DFT results

* RuIr in Pmmn: PBEsol density of states within about 0.2 eV of the Fermi level 0.881 states/eV per atom, Drude plasma energy (mean over directions) 9.559 eV, resistivity times mean free path, ρλ (mean over directions) 4.182 10⁻¹⁶ Ω m²
* Mo, -0.5% uniaxial strain along [110]: LDA density of states within about 0.2 eV of the Fermi level 0.625 states/eV per atom, mean Fermi velocity 8.148 10⁵ m/s, Drude plasma energy (mean over directions) 9.103 eV, resistivity times mean free path, ρλ (mean over directions) 5.638 10⁻¹⁶ Ω m², energy relative to the unstrained cell 0.429 meV/atom, uniaxial stress, positive in tension -1.583 GPa; vs expt.: Mo (Im-3m): product of resistivity and mean free path 7.7 10⁻¹⁶ Ω m² (film, 295 K, by Fuchs' model, Fuchs-Sondheimer fit of resistivity against thickness); unstrained Mo (Im-3m): plasma energy 5.78 eV (from infrared Drude fit, optical)
* Ba2Zn2SiAl in P-6m2: r2SCAN density of states within about 0.2 eV of the Fermi level 0.523 states/eV per atom, Drude plasma energy (mean over directions) 3.285 eV, Drude plasma energy (in the basal plane) 4.011 eV, Drude plasma energy (along c) 0.441 eV, resistivity times mean free path, ρλ (mean over directions) 27.44 10⁻¹⁶ Ω m², resistivity times mean free path, ρλ (in the basal plane) 18.63 10⁻¹⁶ Ω m²
* WTa2 in I4/mmm: r2SCAN+SOC density of states within about 0.2 eV of the Fermi level 0.910 states/eV per atom, mean Fermi velocity 5.200 10⁵ m/s